{"compound": "MgO₄Zn₃", "space_group": "#26", "method": "r²SCAN", "volume [Å³ per atom]": 11.9}
{"compound": "Mo2C", "space_group": "Pbcn", "system": "+1% biaxial strain in the (100) plane", "method": "r²SCAN", "volume [Å³ per atom]": 12.5}
{"compound": "C₄Hf₂TiW", "space_group": "#12", "method": "GGA-PBEsol", "volume [Å³ per atom]": 11.1}
{"compound": "B4 MgS", "method": "PET-OMat-S (machine-learned potential)", "volume [Å³ per atom]": 23.1, "measured": "MgS (Fm-3m): volume = 17.61 Å³/atom (diffraction)"}
{"compound": "FePt4Zn", "space_group": "P4/mmm", "system": "-4.5% biaxial strain in the (001) plane", "method": "PET-OMat-S (machine-learned potential)", "volume [Å³ per atom]": 13.9}
{"compound": "NbSe₁₂Y₆", "space_group": "#148", "method": "GGA-PBEsol", "volume [Å³ per atom]": 25.7}
{"compound": "Co₃Hf₂Ni₄", "space_group": "#12", "method": "GGA-PBEsol", "volume [Å³ per atom]": 12.2}
{"compound": "Si2GeC3", "space_group": "Cm", "system": "+1.6% biaxial strain in the (100) plane", "method": "GGA-PBEsol", "volume [Å³ per atom]": 11.2}
{"compound": "C13H10N4O5", "space_group": "C2", "method": "rVV10", "volume [Å³ per atom]": 9.6, "measured": "volume = 9.89 Å³/atom (120 K, diffraction)"}
{"compound": "Co₄Fe₁₁MnNi₂Pd₂", "space_group": "#107", "method": "PET-OMat-S (machine-learned potential)", "volume [Å³ per atom]": 12.0}
{"compound": "As₂Ba₂Hg", "space_group": "#36", "system": "under biaxial strain of -1.6% in the (001) plane", "method": "r²SCAN", "volume [Å³ per atom]": 32.4}
{"compound": "AgCd₂Cu₃O₄Si₂Te₄", "space_group": "#5", "method": "MACE-MPA-0 (machine-learned potential)", "remark": "doubtful: it relaxed to a cell whose proportions differ from the given one's by over 8%", "volume [Å³ per atom]": 25.7}
{"compound": "AgCoCuNi", "space_group": "#25", "method": "r²SCAN", "volume [Å³ per atom]": 12.7}
{"compound": "Ti3Sn", "space_group": "Cmcm", "system": "at 4 GPa", "method": "r²SCAN", "volume [Å³ per atom]": 17.3}
{"compound": "Mn₃N₂Y₃Zn₂", "space_group": "#166", "method": "PET-OMat-S (machine-learned potential)", "volume [Å³ per atom]": 16.6}
{"compound": "CGe₇", "space_group": "#215", "system": "under biaxial strain of -1.6% in the (111) plane", "method": "GFN1-xTB (tight binding)", "volume [Å³ per atom]": 20.9}
{"compound": "C₆H₆N₄O₂", "space_group": "#2", "system": "at a pressure of 6 GPa", "method": "r²SCAN+D3(BJ)-ATM", "remark": "doubtful: the cell isn't fully relaxed", "volume [Å³ per atom]": 7.6, "measured": "C6H6N4O2 (P-1) at ambient pressure: volume = 9.31 Å³/atom (153 K, diffraction)"}
{"compound": "AsCo₂Pd₂Sb", "space_group": "#99", "method": "GGA-PBEsol", "volume [Å³ per atom]": 14.5}
{"compound": "Pb₃S₃SeZn", "space_group": "#47", "method": "PET-MAD-S 1.6 (machine-learned potential)", "volume [Å³ per atom]": 25.0}
{"compound": "post-perovskite GeMgO₃", "space_group": "#63", "method": "GGA-PBEsol", "volume [Å³ per atom]": 9.2, "measured": "GeMgO3 (C2/c): volume = 10.88 Å³/atom (293 K, diffraction)"}
{"compound": "GeMgPb₂Te₄", "space_group": "#65", "method": "GGA-PBEsol", "volume [Å³ per atom]": 30.1}
{"compound": "Gd4SnPTe2", "space_group": "Cmmm", "system": "P2/m order with 62% unlike pairs", "method": "GGA-PBEsol", "volume [Å³ per atom]": 27.4}
{"compound": "CCrHfN", "space_group": "#14", "method": "GGA-PBEsol", "remark": "doubtful: it relaxed to a cell whose proportions differ from the given one's by over 8%", "volume [Å³ per atom]": 10.3}
{"compound": "ZrPtS4", "space_group": "P2/m", "system": "+0.5% uniaxial strain along [001]", "method": "PET-OMat-S+D3(BJ) (machine-learned potential)", "volume [Å³ per atom]": 20.0}